Calculated properties

In₂₆MoLiP₂₆ [R3m, rhombohedral] / r2SCAN+rVV10 / formation energy per atom: -0.28 eV atom⁻¹
M'-TaTmO₄, (010) facet / r²SCAN / surface energy per unit area: 0.84 J/m^2
InCa₃P₃ [Pnma, orthorhombic] / r²SCAN / formation energy per atom: -1.16 eV atom⁻¹
InMg₂Sb₂ [P3̄m1, trigonal], interstitial H / r²SCAN (remark: in a cell of 15 atoms) / H–host binding energy for a single guest atom: -0.68 eV / change in cell volume induced by one extra hydrogen atom: 18.2 Å^3
Li2In2TeSe3 [Pm] / r2SCAN+rVV10 / atomic volume: 22.8 A^3/atom
AlZn₅Mg₂OF₁₅ [Pmm2, orthorhombic] / r²SCAN / formation energy per atom: -2.97 eV atom⁻¹
NiAs-type SnIr, (112̄0) facet / r²SCAN / surface energy per unit area: 1.59 J/m^2
TiCoRuGa [F-43m] / r²SCAN / atomic volume: 13.0 A^3/atom
YInS2 [R-3m] / r²SCAN / r2SCAN-calculated ε_inf: 7.65
ilmenite-type SnCaO₃ / r²SCAN / bulk elastic modulus: 138 GPa [measured: SnCaO3 (GdFeO3-type perovskite, Pnma): bulk modulus 163 GPa (isothermal, from high-pressure compression)]
Cu₃SiTe₄ [I4̄2m, tetragonal] / HSEsol / crystal density: 6.06 g/cm^3
ScRhO3 [R32], Mg on Sc's site / a hydrogen-like model (on r2SCAN's band mass) (remark: a hydrogen-like estimate) / acceptor energy level EA measured from the top of the valence band: 0.13 eV / depth of the defect's deepest level from the nearer band edge: 0.13 eV
SnHg₂Ag₂Zr₁₅ [P4₂/m, tetragonal], (120) facet / r2SCAN+rVV10 / surface energy per unit area: 2.03 J/m^2
Mo₃Cu₂O₁₂ [R3̄c, rhombohedral], bands: r2scan / constrained RPA (on r2SCAN's bands without spin) / on-site Coulomb repulsion U in the frontier d bands from constrained RPA: 1.9 eV / JH (cRPA, frontier d bands): 0.29 eV / cRPA U/W ratio of the frontier d bands: 3.66 / ion-to-ion electron-transfer cost over the orbitals' spread due to hopping: 3.65
Ga₂Zr [I4₁/amd, tetragonal], (118) facet / r²SCAN / workfunction: 4.12 eV
Li3IrPd4Cd4In4 [Fm-3m] / rev-vdW-DF2 / formation energy per atom: -0.40 eV atom⁻¹
Re₃CrN₂ [Amm2, orthorhombic], neutral vacancy on the N sublattice / r²SCAN / vacancy-induced Δμ_tot: 0.18 Bohr magnetons
CrCaSrF₇ [Pnma, orthorhombic] / r2SCAN+U / theoretical bandgap: 4.15 eV
Mo₂V₂O₁₁ [P1̄, triclinic], interstitial Cu / r²SCAN (remark: may include the filling of a band) / Cu–host binding energy for a single guest atom: 0.42 eV
r-BS / HSE / theoretical bandgap: 2.92 eV [measured: band gap 3.1 eV (rhombohedral layered r-BS, powder, 300 K, UV-visible absorption spectroscopy)]
BeGeAs₂ [I4̄2d, tetragonal], (111) facet / r²SCAN (remark: may be polar) / surface energy per unit area: 1.04 J/m^2
Sn₇MoMg₈Sb₁₆ [P4̄, tetragonal], (210) facet / r2SCAN+rVV10 / surface energy per unit area: 0.63 J/m^2
Pd₅Th [P6/mmm, hexagonal] / r²SCAN / atomic volume: 18.1 A^3/atom
Al₂Ga₂Pr [I4/mmm, tetragonal] / r²SCAN / shear modulus μ: 32 GPa / modulus of elasticity: 85 GPa
Li₅SbTe [P4/mmm, tetragonal] / HSE06+D3 / atomic volume: 17.8 A^3/atom
alpha-PbO2-type SnO₂ / r²SCAN / theoretical bandgap: 2.07 eV [measured: SnO2 (Pbcn): band gap 3.74 eV (film, optical transmission)]
B₂O₂S [P6₃/mcm, hexagonal] / the study of doping limits (r2SCAN+rVV10, against HSE06's band edges) / VBM-referenced Fermi energy at the hole-doping limit: -0.40 eV
Zn₁₆O₁₉H₁₅F₁₃ [P1, triclinic], (110) facet / r²SCAN / surface energy per unit area: 0.54 J/m^2
V₂Mg₃O₅ [C2/m, monoclinic] / r2SCAN+U / bulk elastic modulus: 174 GPa
Zr₆Sc₃C₈ [R3, rhombohedral] / r²SCAN / magnetization M: 0.05 Bohr magnetons per atom
W₂Co₂Rb₄N₇ [P1̄, triclinic] / HSE / theoretical bandgap: 1.71 eV
NaY7Ag2Si6As4 [R3m] / r²SCAN / atomic volume: 22.1 A^3/atom